DFT results

DFT (r2SCAN) gives Ca2TiO4 in Pnma an electronic permittivity of 3.26, a lowest optical vibration at Γ of 69 cm⁻¹, a highest vibration at Γ, with the longitudinal shift of 824 cm⁻¹ and a mean frequency of the polar vibrations of 295 cm⁻¹.
hybrid DFT (HSE06) predicts that SrSbO2Br in Cmcm has an electronic permittivity of 3.91, a lowest optical vibration at Γ of 73 cm⁻¹ and a highest vibration at Γ, with the longitudinal shift of 635 cm⁻¹.
DFT (r2SCAN) predicts that PbS in Cmcm has an electronic permittivity of 12.10. As measured, PbS (cubic, Fm-3m) has an electronic permittivity of 17.
DFT (r2SCAN) gives CdSbSe2I in R3m an electronic permittivity of 10.69, a lowest optical vibration at Γ of 41 cm⁻¹, a highest vibration at Γ, with the longitudinal shift of 196 cm⁻¹ and a mean frequency of the polar vibrations of 59 cm⁻¹.
DFT (r2SCAN) predicts that Na3NbO4 in C2/m has an electronic permittivity of 3.51, a lowest optical vibration of -129 cm⁻¹ and a highest vibration at Γ, with the longitudinal shift of 759 cm⁻¹.
DFT (r2SCAN) predicts that CsYZnSe3 in Cmcm has an electronic permittivity of 5.04.
DFT (r2SCAN) gives MgInCl3 in R-3c an electronic permittivity of 3.87.
DFT (r2SCAN) predicts that TlUVO6 in P2_1/c has an electronic permittivity of 4.44, a lowest optical vibration at Γ of 20 cm⁻¹, a highest vibration at Γ, with the longitudinal shift of 1016 cm⁻¹, a largest principal Born charge of V of 7.27 e and a largest principal refractive index of 2.19.
DFT (r2SCAN) predicts that cristobalite SiO2 in P4_12_12 has an electronic permittivity of 2.28. As measured, it has an electronic permittivity of 2.2 (along c).
DFT (PBEsol) predicts that Ca3WO6 in R3 has an electronic permittivity of 4.22, a lowest optical vibration at Γ of 155 cm⁻¹, a highest vibration at Γ, with the longitudinal shift of 792 cm⁻¹ and a mean frequency of the polar vibrations of 265 cm⁻¹.
DFT (r2SCAN) gives CaPa2N4 in Pnma an electronic permittivity of 8.34, a lowest optical vibration at Γ of 51 cm⁻¹ and a highest vibration at Γ, with the longitudinal shift of 713 cm⁻¹.
DFT (r2SCAN) gives Na3Al(PO4)2 in P-4c2 an electronic permittivity of 2.16.